| formula | space group | system | method | remark | result | experiment |
|---|---|---|---|---|---|---|
| Br6Cs2PbZn | Pmm2 | - | DFT (LDA) | - | lowest zone-centre optic mode frequency (negative when imaginary) -117.5 cm-1 | - |
| AlGaInN3 | Cm | +3% uniaxial strain along [100] | DFT-PBE | - | calculated direct gap Eg,dir 1.012 eV | - |
| Cs2Ga2SO3 | R-3m | - | DFT (LDA) | - | V/N 21 Å3/atom | - |
| AuIn3Ni2 | Cmmm | - | PET-OMat-S (machine-learned potential) | - | compression modulus 95 GPa | - |
| Al3CoCu2 | P4/mmm | - | SCAN | - | magnetic moment 0.1 μB per atom | - |
| AgAuSc2 | Fm-3m | - | DFT-PBE | - | compression modulus 93 GPa | - |
| AlSb | F-43m | +4.5% biaxial strain in the (111) plane | RPBE | - | E(ε) − E(0) 37.69 meV/atom; average in-plane stress (σxx + σyy)/2 (tensile > 0) 4.015 GPa | - |
| Na2Te | Fm-3m | - | DFT-PBE | without LO-TO splitting | highest optical phonon frequency at Γ 151 cm-1 | - |
| InN3Sc2 | P4/mmm | +4.5% uniaxial strain along [001], other dimensions held | DFT-r2SCAN | - | lowest zone-centre optic mode frequency (negative when imaginary) 90.48 cm-1 | - |
| rock-salt PbTe | - | - | DFT-PBE | without LO-TO splitting | highest optical phonon frequency at Γ 27 cm-1 | highest zone-centre phonon 25.81 cm⁻¹ (rocksalt, single crystal, 100 K, inelastic neutron scattering) |
| GaIn3N4 | P3m1 | -0.8% uniaxial strain along [0001] | DFT-PBE | - | cell parameter a 3.500 angstrom; unit-cell parameter c 11.28 angstrom; density 6.523 g/cm^3; mean NN distance 2.095 angstrom; shortest N–neighbor distance in the first coordination shell 1.947 angstrom; d_max from N to its first coordination shell 2.197 angstrom | - |
| AgO2Y | P-6m2 | started as P3m1 | WC | doubtful | electronic density of states near the Fermi level (within about 0.2 eV) 0.120 states/eV per atom | - |
| MoTe4W | - | 2D sheet | HSE06@PBE | - | CBM depth below vacuum 3.2 eV | - |
| AuCsSe | Cmcm | +0.75% biaxial strain in the (001) plane | MACE-MPA-0 (machine-learned potential) | - | E(ε) − E(0) 0.248 meV/atom; average in-plane stress (σxx + σyy)/2 (tensile > 0) 0.135 GPa | - |
| N3Sc2Y | I4/mmm | - | PET-OMat-S (machine-learned potential) | without LO-TO splitting | highest optical phonon frequency at Γ 573 cm-1 | - |
| HfO6Sr2Ti | P4/mmm | -1% biaxial strain in the (001) plane | DFT-PBEsol | - | strain along the (001) plane normal 0.505 % | - |
| wurtzite CdS | P63mc | -1% biaxial strain in the (10-10) plane | SevenNet-l3i5+D3(BJ) (machine-learned potential) | - | lowest zone-centre optic mode frequency (negative when imaginary) 32.72 cm-1 | - |
| layered perovskite MoO4Sr2 | I4/mmm | at 4 GPa | PET-OMAD-S (machine-learned potential) | - | V/N 13 Å3/atom | - |
| AlCuTe2 | P3m1 | +0.5% biaxial strain in the (0001) plane | DFT-PBEsol | - | strain along the (0001) plane normal -0.281 % | - |
| HgSnSe2 | R-3m | - | DFT-PBE | - | V/N 26 Å3/atom | - |
| S4TaW | P-6m2 | - | DFT-PBE | doubtful: it includes the strain energy of another functional's geometry | E_f -1.0 eV/atom | - |
| O6Pb2SnTi | Pmm2 | - | MACE-MPA-0 (machine-learned potential) | - | V/N 14 Å3/atom | - |
| N4NbTi2V | R3m | +3% biaxial strain in the (10-10) plane | DFT-PBEsol | - | strain along the (10-10) plane normal -2.247 % | - |
| AsSbSr3 | Pm-3m | at 1.5 GPa | DFT-PBEsol | - | V/N 37 Å3/atom | - |